{"formula": "CuAlTe2", "sg": "R-3m", "xc": "DFT (PBE)", "energy of formation [eV/atom]": -0.14}
{"formula": "ZrSi2N4", "sg": "P21/m", "xc": "PET-OMAD-S (machine-learned potential)", "energy of formation [eV/atom]": -1.24}
{"formula": "Al4PN2Sb", "sg": "Pmm2", "xc": "DFT (PBE)", "remark": "doubtful: it includes the strain energy of another functional's geometry", "energy of formation [eV/atom]": -0.48}
{"formula": "PbAg3P7", "sg": "P21/m", "xc": "DFT-LDA", "energy of formation [eV/atom]": -0.04}
{"formula": "PbGe", "sg": "R-3m", "xc": "MACE-MPA-0 (machine-learned potential)", "remark": "doubtful: it includes the strain energy of another functional's geometry", "energy of formation [eV/atom]": 0.22}
{"formula": "ordered SnS1.75Se0.25", "sg": "R3m", "xc": "RPBE", "remark": "doubtful: it includes the strain energy of another functional's geometry", "energy of formation [eV/atom]": -0.27}
{"formula": "Cd2ScKF8", "sg": "Cm", "xc": "DFT (PBE)", "energy of formation [eV/atom]": -2.76}
{"formula": "Mg2Ni", "sg": "I4/mcm", "xc": "DFT (PBE)", "energy of formation [eV/atom]": -0.18, "experiment": "Mg2Ni (P6222): formation enthalpy = -39.7 kJ/mol (by calorimetry)"}
{"formula": "ordered AlSb0.5As0.5", "sg": "F-43m", "xc": "PET-OMAD-S (machine-learned potential)", "energy of formation [eV/atom]": -0.24}
{"formula": "Cd4YSbO4", "sg": "P4/mmm", "xc": "SevenNet-l3i5 (machine-learned potential)", "energy of formation [eV/atom]": -1.23}
{"formula": "YSc2In2N5", "sg": "R3m", "xc": "DFT (PBE)", "energy of formation [eV/atom]": -0.95}
{"formula": "B3AlP3As", "sg": "P3m1", "xc": "PET-MAD-S 1.6 (machine-learned potential)", "energy of formation [eV/atom]": -0.24}
{"formula": "ordered Si0.5Sn0.5", "sg": "Fm-3m", "xc": "revTPSS", "remark": "doubtful: it includes the strain energy of another functional's geometry", "energy of formation [eV/atom]": 0.25}
{"formula": "ZrTiO4", "sg": "P21212", "xc": "SevenNet-l3i5 (machine-learned potential)", "energy of formation [eV/atom]": -3.14, "experiment": "ZrTiO4 (orthorhombic alpha-PbO2 type, disordered, Pbcn): formation enthalpy = -2015 kJ/mol (powder, 298 K, oxide-melt solution calorimetry with tabulated oxide enthalpies)"}
{"formula": "WTa3O8", "sg": "Cmmm", "xc": "DFT (r2SCAN)", "energy of formation [eV/atom]": -2.61}
{"formula": "ordered Zr0.5Ti0.5Si2", "sg": "C2/m", "xc": "LAK", "remark": "doubtful: it includes the strain energy of another functional's geometry", "energy of formation [eV/atom]": -0.44}
{"formula": "Al2GaP2Sb", "sg": "Imm2", "xc": "PBE+D3(BJ)", "remark": "doubtful: it includes the strain energy of another functional's geometry", "energy of formation [eV/atom]": -0.33}
{"formula": "Ca3BN3", "sg": "P4/mmm", "xc": "DFT (PBEsol)", "energy of formation [eV/atom]": -1.16}
{"formula": "SnCuO2", "sg": "P4/nmm", "xc": "DFT-LDA", "energy of formation [eV/atom]": -1.07}
{"formula": "ordered In0.75Ga0.25As0.75Sb0.25", "sg": "Pmm2", "xc": "DFT (PBEsol)", "energy of formation [eV/atom]": -0.16}
{"formula": "AlInScN3", "sg": "I4mm", "xc": "DFT (PBEsol)", "energy of formation [eV/atom]": -0.97}
{"formula": "LaAu3GeAl", "sg": "P2/m", "xc": "RPBE", "energy of formation [eV/atom]": -0.54}
{"formula": "Al4NiRhMo2", "sg": "R-3m", "xc": "DFT (PBE)", "energy of formation [eV/atom]": -0.30}
{"formula": "NbTaSrLi2S7", "sg": "Cmmm", "xc": "SCAN", "remark": "doubtful: it includes the strain energy of another functional's geometry", "energy of formation [eV/atom]": -1.29}